TiAl2 (Pmmn), +1.5% biaxial strain in the (001) plane / rSCAN / density of states within about 0.2 eV of the Fermi level 0.616 states/eV per atom
CaAl2P2 (R-3m) / RPA@r2SCAN / formation energy -0.91 eV/atom
Ba$_{3}$Sc$_{2}$Cu$_{2}$O$_{5}$S$_{2}$ (I4/mmm) / r2SCAN / calculated smallest direct gap 2.027 eV; vs experiment: band gap = 3.27 eV (powder, diffuse reflectance)
SrIr2B2 (Fddd), +3% biaxial strain in the (001) plane / OFR2 / density of states within about 0.2 eV of the Fermi level 0.217 states/eV per atom
Ru$_{7}$Al (Fm-3m), [110]–[001] shear strain: +6.75% / PET-MAD-S 1.6 (machine-learned potential) / energy relative to the unstrained cell 31.31 meV/atom / shear stress 10.92 GPa
In$_{7}$Te (Fm-3m) / r2SCAN / lattice constant a 9.617 Å / density 6.955 g/cm³ / mean distance to the nearest neighbour 3.400 Å / shortest distance from In to its first shell of neighbours 3.400 Å / longest distance from In to its first shell of neighbours 3.400 Å
Cu$_{4}$Ni$_{2}$SiGeO$_{10}$ (Cm), uniaxial [001] strain of +2.25%, laterally clamped / HSE06 / net magnetic moment 0.44 μB/atom
K$_{2}$PdHg$_{2}$Cl$_{8}$ (C2/m), (100) biaxial strain, ε = -1.5% / PBEsol / calculated band gap 1.66 eV
MnRuBr$_{6}$ (C2/m) / r2SCAN+rVV10 / volume 27.2 Å³/atom
Ru$_{3}$Pt$_{2}$Ag (Cm) / r2SCAN / density of states within about 0.2 eV of the Fermi level 1.084 states/eV per atom
Mn$_{6}$BSi$_{2}$ (P-62m), spin-polarized, FM / PBEsol / formation energy -0.39 eV/atom
indium bismuthide (InBi) (P4/nmm), (110) biaxial strain, ε = +1.6% / PET-MAD-S 1.6 (machine-learned potential) (remark: doubtful: it relaxed to a cell whose proportions differ from the given one's by over 8%) / energy relative to the unstrained cell 1.284 meV/atom / mean in-plane stress, positive in tension 0.424 GPa
Ta3W2Mo (Cmmm), -0.5% biaxial strain in the (100) plane / r2SCAN / volume 16.7 Å³/atom
Ba2SrWSe6 (C2/m) / GW (G0W0@r2SCAN) (remark: doubtful) / calculated band gap 0.66 eV
Hf$_{3}$ZrN$_{2}$Te$_{2}$ (P3m1) / r2SCAN / formation energy -1.16 eV/atom
2H-zinc selenide, uniaxial [1-100] strain of -2.25%, laterally clamped / Stillinger-Weber (force field) / energy relative to the unstrained cell 3.614 meV/atom / uniaxial stress, positive in tension -2.311 GPa